C6H10Cl4N4Pt (P-1, #2) by LDA (remark: doubtful: it includes the strain energy of another functional's geometry) => ΔH_f -0.35 eV/atom
Bi2 Cd1 K2 Rb2 (R-3m, #166), -1% (10-10) biaxial strain by PBEsol (remark: doubtful) => hole effective mass (harmonic mean over directions) 1.134 m0
Mn2 Rh3 Sb1 (P-3m1, #164) by r2SCAN => lowest zone-center optical phonon frequency (negative if imaginary) 134.6 cm-1
Nb1 S4 Ta1 (P-3m1, #164), +1% (0001) biaxial strain by r2SCAN+D3(BJ) => strain perpendicular to the (0001) plane -0.279 %
C4 Ge2 Pb3 Sn3 (Pmm2, #25), -3% [100] uniaxial strain, lateral dimensions fixed by r2SCAN => electronic density of states near the Fermi level (within about 0.4 eV) 0.141 states/eV per atom, uniaxial stress σ (positive in tension) -4.857 GPa
antiperovskite Ba3SnO (Pm-3m, #221), +1.5% (001) biaxial strain by r2SCAN => cell volume per atom 33.4 Å3/atom; vs expt.: unstrained Ba3SnO (Pm-3m): volume = 32.34 Å³/atom (diffraction)
MgZnPb (P63/mmc) by r2SCAN+SOC => electronic density of states near the Fermi level (within about 0.2 eV) 0.322 states/eV per atom
As1 Sc4 Se3 (I4/mmm, #139) by SevenNet-0 (machine-learned potential) => modulus of rigidity (Hill average) 28.66 GPa, Hill-averaged Young's modulus 76.22 GPa, elastic stiffness constant C11 147.1 GPa, elastic stiffness constant C12 38.04 GPa, elastic stiffness constant C13 37.73 GPa, elastic stiffness constant C33 151.4 GPa
Cl8 Mn3 Na2 (R-3m, #166), uud spin arrangement by HSE06+BSE => ground-state direct-exciton binding energy 1.283 eV, refractive index at 589 nm including excitonic effects 1.764
B1 Ga1 P2 (P3m1, #156), (11-20) biaxial strain, ε_∥ = +1.6%, ε_⊥ = 0 by r2SCAN => strain-induced change in total energy 7.614 meV atom⁻¹, mean in-plane stress (negative in compression) 4.681 GPa
Co1 Fe1 Ge4 Y2 (C2, #5), Amm2 site ordering by PBEsol => electronic density of states near the Fermi level (within about 0.4 eV) 0.740 states/eV per atom
Mo2S3Te, sheet by r2SCAN => calculated band-gap energy 1.42 eV
Al2 Ni5 Pt1 (I4/mmm, #139) by PBEsol+DMFT => largest screened d-shell local moment in the paramagnetic phase 0.183 μ_B, max. instantaneous d moment 1.006 μ_B, QP mass enhancement 1.681
F3 In1 (R-3c, #167), -3% (0001) biaxial strain by LDA (remark: doubtful) => hole effective mass (harmonic mean over directions) 4.576 m0
YGaI2Cl2 (P-1), +2% biaxial strain in the (001) plane by rVV10 => calculated smallest direct gap 1.788 eV
Au1 Fe2 Ni4 (Imm2, #44) by EAM (force field) => cell volume per atom 12.0 Å3/atom
F2 H4 Mn1 O2 (C2/m, #12), constrained to the H4CuO2F2 lattice by r2SCAN+rVV10 => strong-absorption onset (α = 10 μm⁻¹) 7.224 eV, R at 589 nm 4.552 %, real refractive index (589 nm) 1.542, extinction coefficient at 589 nm 0.000, real refractive index (193 nm) 1.716, extinction coefficient at 193 nm 0.077
Ag1 Cl6 Rh1 Tl2 (Fm-3m, #225) by PET-OMAD-S (machine-learned potential) => modulus of rigidity (Hill average) 9.29 GPa, Hill-averaged Young's modulus 25.93 GPa, elastic stiffness constant C11 66.63 GPa, elastic stiffness constant C12 28.47 GPa, elastic stiffness constant C44 5.48 GPa, Poisson's ratio (Hill) 0.395
C2H8N4O3 (P21/c), at 1.5 GPa by rVV10 (remark: without LO-TO splitting) => ω_max(Γ) 3406 cm-1
Fe2 Ni5 Pd1 (Pbam, #55) by PBEsol+DMFT => largest screened d-shell local moment in the paramagnetic phase 2.614 μ_B, max. instantaneous d moment 2.807 μ_B
Po1 Zn1 (P6_3mc, #186) by PBEsol+SOC => calculated band-gap energy 0.00 eV
LiH4PCO3 (P2_1/c, #14), +2.4% strain applied along the [010] axis by r2SCAN+D3(BJ)-ATM => strain-induced change in total energy 0.569 meV atom⁻¹, uniaxial stress σ (positive in tension) 0.923 GPa
Cr2 Nb3 (I4/mmm, #139) by r2SCAN+rVV10 (remark: doubtful: it includes the strain energy of another functional's geometry) => ΔH_f 0.17 eV/atom
Ni12 Si7 V2 (P-3, #147) by PBEsol => magnetic moment per atom 0.21 Bohr magnetons per atom